Computed values

crystal	symmetry	case	functional	calculated minimum direct energy gap [eV]	expt.
ordered Ga0.8Al0.2P0.6As0.4	R3m	-1.5% biaxial strain in the (10-10) plane	DFT (LDA)	1.110	-
α-SnS	Pnma	-3.6% biaxial strain in the (010) plane, other dimensions held	B1WC	1.490	unstrained SnS (orthorhombic puckered-layer (Pmcn), Pnma): smallest direct gap = 1.28 eV (300 K, polarized reflection/transmission)
RbScC2O6	R-3	-	DD-r2SCANH	7.836	-
Al2TeSe4	I4/m	-3% uniaxial strain along [110], other dimensions held	DFT-PBEsol	1.723	-
MgAg2SiSe4	I-42m	+3% uniaxial strain along [001], other dimensions held	rev-vdW-DF2	0.671	-
SrGeAs2O8	C2/m	-	GW (G₀W₀@HSE06)	6.508	-
MgSiO3	R3c	-	DFT-HSE06	7.591	MgSiO3 (enstatite, Pbca): band gap = 8.8 eV (300 K, normal-incidence specular reflectance)
Hf2NbV5S12	P1	+3.6% biaxial strain in the (001) plane, other dimensions held	optB88-vdW	0.508	-
Li2GeS3	Imm2	-	DFT-r2SCAN	1.679	-
Cs3AuF6	P-1	at 4 GPa	DFT-HSE06	3.459	-
Cd2Zn4SeS5	P1	+3% uniaxial strain along [001]	PBEsol+D3	1.659	-
NaAlSnO4	I-4	-	DFT-r2SCAN	3.818	-